{"compound": "orthorhombic MnCr6Ga6", "space_group": "Immm", "method": "PBEsol+DMFT", "maximum PM-phase persistent d-shell moment [μ_B]": 3.550, "largest instantaneous d-electron local moment [μ_B]": 3.704}
{"compound": "cubic Hf4B3C", "space_group": "Pm-3m", "method": "PET-OMAD-S (machine-learned potential)", "remark": "without LO-TO splitting", "highest Γ-point phonon frequency [cm-1]": 592}
{"compound": "PuF3", "space_group": "P63/mmc", "method": "HSE", "maximum spin magnetic moment on a single atom [μ_B]": 4.456}
{"compound": "trigonal NaCrSe2", "space_group": "P-3m1", "system": "pressure: 3 GPa", "method": "HSE", "calculated VBM–CBM gap [eV]": 1.49}
{"compound": "Cu12Zn3Sn", "space_group": "P4/mmm", "system": "at 4 GPa", "method": "GGA-PBEsol", "calculated VBM–CBM gap [eV]": 0.00}
{"compound": "monoclinic Na2PtO3", "space_group": "C2/m", "method": "GGA-PBEsol", "effective mass of electrons [m_0]": 1.18}
{"compound": "orthorhombic Cs2PtSb2", "space_group": "Cmcm", "method": "r²SCAN", "VRH shear modulus G [GPa]": 6.32, "isotropic Young's modulus in the Voigt–Reuss–Hill (VRH) scheme [GPa]": 16.72, "Poisson's ratio (Hill)": 0.323, "polycrystalline longitudinal sound velocity [km/s]": 2.038, "polycrystalline transverse sound velocity [km/s]": 1.043}
{"compound": "monoclinic C4Te6", "space_group": "P21/c", "method": "DD-RSH-CAM+SOC", "calculated E_g^dir [eV]": 0.984, "median photon energy of the optical transitions [eV]": 2.973}
{"compound": "Ti5WCo4", "space_group": "P4/mmm", "system": "at 4 GPa", "method": "GGA-PBEsol", "bulk modulus [GPa]": 212}
{"compound": "triclinic AgAu5In4Sb4", "space_group": "P-1", "system": "pressure: 3 GPa", "method": "LDA", "mean density of states in a window of roughly ±0.4 eV centred on E_F [states/eV per atom]": 0.368}
{"compound": "trigonal HfMoNb", "space_group": "P3m1", "method": "sX-LDA", "calculated VBM–CBM gap [eV]": 0.00}
{"compound": "rhombohedral Sb3Te4", "space_group": "R-3m", "method": "HSE06+D3(BJ)", "calculated VBM–CBM gap [eV]": 0.00}
{"compound": "tetragonal HgTa2O6", "space_group": "P42/mnm", "method": "MACE-MPA-0 (machine-learned potential)", "remark": "without LO-TO splitting", "highest Γ-point phonon frequency [cm-1]": 865}
{"compound": "tetragonal Rb2CaBr4", "space_group": "I4/mmm", "method": "GGA-PBEsol", "orientationally averaged electronic relative permittivity ε_r,∞": 2.793, "mean long-wavelength refractive index": 1.671, "refractive index difference n_e − n_o": -0.004}
{"compound": "monoclinic ZrMo2Se4Te2", "space_group": "Cm", "method": "r²SCAN", "remark": "doubtful: it includes the strain energy of another functional's geometry", "ΔH_f [eV atom⁻¹]": -0.73}
{"compound": "tetragonal PtS (platinum(II) sulfide)", "space_group": "P42/mmc", "method": "SOGGA", "ΔH_f [eV atom⁻¹]": -0.43, "experimental value": "formation enthalpy = -82.4 kJ/mol (cooperite, 298.15 K)"}
{"compound": "monoclinic SnHg2Zn3Se6", "space_group": "C2", "method": "GGA-PBEsol", "crystallographic density D_x [g/cm^3]": 7.815, "avg. NN distance r_NN [Å]": 2.662, "lattice parameter a [Å]": 6.774, "unit cell dimension b [Å]": 11.70, "lattice parameter c [Å]": 6.772, "cell angle beta (conventional cell) [degrees]": 109.6}
{"compound": "trigonal CaYLi2Sn2", "space_group": "P-3m1", "method": "GGA-PBEsol", "mean density of states in a window of roughly ±0.2 eV centred on E_F [states/eV per atom]": 0.446, "VRH shear modulus G [GPa]": 33.72, "isotropic Young's modulus in the Voigt–Reuss–Hill (VRH) scheme [GPa]": 79.98, "single-crystal elastic constant C11 [GPa]": 101.5, "single-crystal elastic constant C12 [GPa]": 18.70, "single-crystal elastic constant C13 [GPa]": 20.98}
{"compound": "trigonal HfCo2P2", "space_group": "P-3m1", "method": "HSE", "calculated VBM–CBM gap [eV]": 0.00}
{"compound": "cubic Laves phase LaOs2", "method": "GGA-PBEsol", "mean density of states in a window of roughly ±0.2 eV centred on E_F [states/eV per atom]": 1.254}
{"compound": "orthorhombic SnGe11", "space_group": "C222", "method": "r²SCAN", "maximum distance from Ge to its first-shell neighbors [Å]": 2.599}
{"compound": "3R-tantalum carbosulfide", "space_group": "R-3m", "system": "+1% biaxial strain parallel to (0001)", "method": "r²SCAN+D3(BJ)", "V/N [Å^3/atom]": 16.0}
{"compound": "monoclinic Al3Ga3S6TeSe2", "space_group": "Cm", "system": "+1% biaxial strain parallel to (001)", "method": "TASK", "calculated VBM–CBM gap [eV]": 1.66}
{"compound": "rhombohedral Ir3Co4", "space_group": "R3m", "method": "HSEsol", "mean density of states in a window of roughly ±0.2 eV centred on E_F [states/eV per atom]": 0.446, "spin polarisation near the Fermi level [%]": -23.16, "maximum spin magnetic moment on a single atom [μ_B]": 2.193}
{"compound": "pyrite lithium superoxide", "system": "pressure: 2.5 GPa", "method": "LDA", "calculated VBM–CBM gap [eV]": 0.00}
{"compound": "trigonal Hf2VS2Se4", "space_group": "P-3m1", "system": "ε_[0001] = +1.6%, uniaxial", "method": "GGA-PBEsol", "calculated VBM–CBM gap [eV]": 0.00}
{"compound": "cubic NaBaSrO6At", "space_group": "F-43m", "method": "r²SCAN", "effective mass of electrons [m_0]": 0.47}
{"compound": "tetragonal Sr2PdAg", "space_group": "P4/mmm", "method": "OFR2", "calculated VBM–CBM gap [eV]": 0.00}
{"compound": "trigonal WTi2S2Se2Te2", "space_group": "P3m1", "method": "r²SCAN", "remark": "doubtful: it includes the strain energy of another functional's geometry", "ΔH_f [eV atom⁻¹]": -0.82}
{"compound": "orthorhombic V2O5 (vanadium pentoxide)", "space_group": "Pbam", "system": "same cell size and shape as Ta2O5", "method": "r²SCAN0", "calculated VBM–CBM gap [eV]": 2.80, "experimental value": "unstrained V2O5 (layered bulk V2O5, Pmmn): optical gap = 2.35 eV (optical measurement from earlier literature)"}
{"compound": "monoclinic C3Si7", "space_group": "Cm", "system": "(001) biaxial strain, ε_∥ = +2.4%, ε_⊥ = 0", "method": "r²SCAN", "remark": "doubtful", "strain energy [meV per atom]": 16.54}
{"compound": "AuSn2Sb3", "space_group": "Cm", "system": "Imm2 order", "method": "GGA-PBEsol", "V/N [Å^3/atom]": 33.4}